Formula & Space group & Case & Functional & Result & expt. \\
\hline
monoclinic ordered ZnTe0.75S0.25 & Cm & - & r2SCAN+rVV10 & calculated minimum direct band gap 1.104 eV & - \\
wilkmanite (trinickel tetraselenide) & - & (010)-plane biaxial strain: +1.5% & BLYP & average DOS within approximately ±0.2 eV of the Fermi level 0.721 states/eV per atom; strain energy Es 2.925 meV per atom; average in-plane stress (σxx + σyy)/2 (tensile > 0) 1.384 GPa & - \\
monoclinic O5 Ta1 V1 & P21/m & P = 5 GPa & r²SCAN & volume 13 Å³ per atom & O5 Ta1 V1 (Pnma) at ambient pressure: volume = 16.19 Å³/atom (diffraction) \\
wurtzite MgO & P63mc & +1.5% shear strain between [11-20] and [1-100] & rigid-ion Morse (force field) & strain energy Es 0.233 meV per atom; shear stress 0.413 GPa & - \\
TaNbC2 & P4/mmm & - & r²SCAN & formation energy -0.7 eV/atom & - \\
trigonal Al5 As3 Ga1 P3 & P3m1 & P = 4 GPa & PBEsol & volume 21 Å³ per atom & - \\
CoPd3Ni2Si3 & I-4m2 & at 3 GPa & r²SCAN & average DOS within approximately ±0.2 eV of the Fermi level 0.618 states/eV per atom & - \\
Ti2NbVO8 & Pmmm & - & SevenNet-0 (machine-learned potential) & volume 11 Å³ per atom & - \\
rhombohedral Ni3 Ru1 & R-3m & - & r²SCAN & average DOS within approximately ±0.2 eV of the Fermi level 1.411 states/eV per atom; average Fermi velocity 2.909 10⁵ m/s; spin polarization P close to the Fermi level -32.78 %; largest atomic spin magnetic moment 0.850 μ_B & - \\
hexagonal Cu2 I1 P1 & P-6m2 & - & PBE+D3(BJ) & average DOS within approximately ±0.4 eV of the Fermi level 0.388 states/eV per atom & - \\
cubic Al1 La1 O6 Pb1 Zr1 & F-43m & in the unit cell of LaPbAlTiO6 & LAK & calculated energy gap 4.0 eV & - \\
monoclinic Cd1 Mg1 O3 Zn1 & P21 & - & MACE-MPA-0+D3(BJ) (machine-learned potential) & formation energy -1.9 eV/atom & - \\